First-principles data

Task: estimate the DFT (PBEsol) result for CuAg2Sn4 [C2/m].
Answer: volume per atom 21.4 Å³/atom

Task: estimate the r²SCAN+D3(BJ) result for C20H16Br2 [P-1] (-0.8% biaxial strain in the (001) plane).
Answer: volume per atom 10.1 Å³/atom
As measured, unstrained C20H16Br2 (P-1) has a volume of 10.60 Å³/atom (133 K, diffraction).

Task: estimate the HISS result for AlNdSi$_{2}$ [No. 164].
Answer: volume per atom 20.4 Å³/atom

Task: estimate the rev-vdW-DF2 result for MoNbS$_{8}$W$_{2}$ [No. 25].
Answer: density of states within about 0.4 eV of the Fermi energy 0.297 states/eV per atom

Q: What does MN12-SX give for Al$_{2}$S$_{4}$Te [No. 12] (on the lattice of In2TeS4)?
A: The calculated direct band gap is 2.432 eV.

Task: estimate the r²SCANh result for GaP (gallium phosphide) [No. 205].
Answer: calculated band gap E$_{g}$ 0.98 eV
Experimentally, GaP (F-43m) has a band gap of 2.26 eV (approximate).

Q: What does PBEsol+SOC give for Cr$_{2}$Si$_{2}$Y [No. 139]?
A: The net magnetization is 0.00 μB/atom.

Q: What does DFT (r2SCAN) give for Ni$_{6}$SnZn [No. 187]?
A: The a-axis length is 5.155 Å, the c-axis lattice parameter is 4.131 Å, the mass per unit volume is 9.368 g/cc and the mean distance to the closest neighbouring atom is 2.501 Å.

Task: estimate the hybrid DFT (HSE06) result for shcherbinaite (vanadium pentoxide) (remark: doubtful: it relaxed to a cell whose proportions differ from the given one's by over 8%).
Answer: volume per atom 13.5 Å³/atom
As measured, it has a volume of 12.91 Å³/atom (diffraction).

Task: estimate the r²SCAN+rVV10 result for R-phase bismuth ferrite (+3.6% shear strain between [1-100] and [11-20]).
Answer: largest single-site spin moment (m$_{max}$) 3.878 Bohr magnetons
Experimentally, unstrained BiFeO3 (R3c) has an ordered moment of 3.75 μB (for Fe).

Task: estimate the DFT (PBEsol) result for AlAsInP [No. 156].
Answer: bulk modulus B 69 GPa

Q: What does rVV10 give for C$_{18}$H$_{12}$N$_{2}$Se$_{2}$ [No. 5]?
A: The hole effective mass (harmonic mean over directions) is 2.454 m_e.

Q: What does vdW-DF give for LaNiRuSn$_{2}$ [No. 129]?
A: The density of states within about 0.2 eV of the Fermi energy is 0.588 states/eV per atom.

Task: estimate the PET-OMat-S (machine-learned potential) result for Pt$_{2}$SbY [No. 194].
Answer: VRH shear modulus G 40.42 GPa, polycrystalline Young's modulus (Hill) 108.8 GPa, second-order elastic constant C$_{11}$ 179.9 GPa, second-order elastic constant C$_{12}$ 125.9 GPa, second-order elastic constant C$_{13}$ 72.23 GPa and second-order elastic constant C$_{33}$ 170.0 GPa

Task: estimate the DFT (PBEsol) result for Fe$_{3}$In [No. 225].
Answer: lowest optical phonon frequency at Γ (imaginary shown as negative) 173.9 cm^-1

Task: estimate the DFT (PBEsol) result for Ni$_{3}$Y$_{2}$ [No. 64].
Answer: Debye temperature from elastic wave velocities 270.3 K

Task: estimate the rev-vdW-DF2 result for C$_{16}$H$_{6}$Cl$_{2}$N$_{4}$ [No. 14] (at 3 GPa).
Answer: calculated direct band gap 1.506 eV

Task: estimate the SevenNet-0 (machine-learned potential) result for C$_{2}$Cr$_{2}$HfN$_{2}$Ta [No. 12].
Answer: bulk modulus B 198 GPa

Q: What does TM give for C$_{3}$Ge$_{5}$ [No. 115]?
A: The reflectivity R(λ = 589 nm) is 33.75 %, the refractive index at a wavelength of 589 nm is 3.147, the imaginary refractive index (589 nm) is 1.343, the refractive index at a wavelength of 193 nm is 1.246 and the imaginary refractive index (193 nm) is 2.776.

Q: What does BEEF-vdW give for Ti3Si4C7 [R3m]?
A: The volume per atom is 11.6 Å³/atom.

Task: estimate the hybrid DFT (HSE06) result for Al$_{3}$BP$_{4}$ [No. 160].
Answer: calculated band gap E$_{g}$ 1.90 eV

Task: estimate the PBEsol0 result for Sr$_{2}$SnO$_{4}$ (strontium orthostannate) [No. 138] (+1% uniaxial strain along [001], other dimensions held).
Answer: calculated direct band gap 5.151 eV and median optical transition energy 11.25 eV
In the lab, unstrained Sr2SnO4 (Cmce) shows an optical gap of 4.6 eV (roughly, at an unstated temperature, by optical absorption).

Task: estimate the DFT (r2SCAN) result for Fe3Cu [Pm-3m] (remark: doubtful; without LO-TO splitting).
Answer: maximum zone-center phonon frequency (no LO-TO splitting) 295 cm^-1

Task: estimate the DFT (r2SCAN) result for C$_{5}$Mo$_{2}$Ti$_{2}$W [No. 160] (-1.2% biaxial strain in the (0001) plane).
Answer: density of states within about 0.2 eV of the Fermi energy 0.444 states/eV per atom, ΔE vs. the undeformed cell 5.433 meV atom⁻¹ and mean in-plane stress σ$_{∥}$ (positive = tensile) -7.038 GPa